Calculated properties

r2SCAN+U predicts that BaFe2O4 (P6322) has a calculated smallest valence-to-conduction band separation at the same k-point of 3.72 eV. DFT-PBE predicts that Pb3(AsO4)2 (C2, monoclinic) has a calculated smallest valence-to-conduction band separation at the same k-point of 3.46 eV. DFT-HSE06 gives Na2TiGeO5 (P4/nmm, tetragonal) a calculated smallest valence-to-conduction band separation at the same k-point of 5.51 eV. r2SCANh gives NaBeP (P213) a calculated smallest valence-to-conduction band separation at the same k-point of 2.44 eV, a mass per unit volume of 2.01 g/cc and a ΔE vs. competing phases of 172 meV per atom. DFT-HSE06 predicts that Pd3As5Br21 (P-1) has a calculated smallest valence-to-conduction band separation at the same k-point of 2.49 eV. In the lab, Tl2HgSnSe4 (I-42m) shows a band gap of 1.26 eV. DFT-HSE06 predicts that Tl2HgSnSe4 (I-42m, tetragonal) has a calculated smallest valence-to-conduction band separation at the same k-point of 1.26 eV. r2SCAN+U+rVV10 gives CsW2Mo2Cl13 (C2, monoclinic) a calculated smallest valence-to-conduction band separation at the same k-point of 3.18 eV. DFT-PBE gives KAgTe (P63/mmc, hexagonal) a calculated smallest valence-to-conduction band separation at the same k-point of 0.43 eV. DFT-HSE06 predicts that Cs2ZnSi2P4 (C222, orthorhombic) has a calculated smallest valence-to-conduction band separation at the same k-point of 0.87 eV. DFT-HSE06 predicts that KLi2CuS2 (I4mm, tetragonal) has a calculated smallest valence-to-conduction band separation at the same k-point of 4.28 eV. DFT-PBE predicts that K2ThO3 (C2/m, monoclinic) has a calculated smallest valence-to-conduction band separation at the same k-point of 3.67 eV. DFT-HSE06 predicts that KSrNiSb (Pnma, orthorhombic) has a calculated smallest valence-to-conduction band separation at the same k-point of 0.37 eV.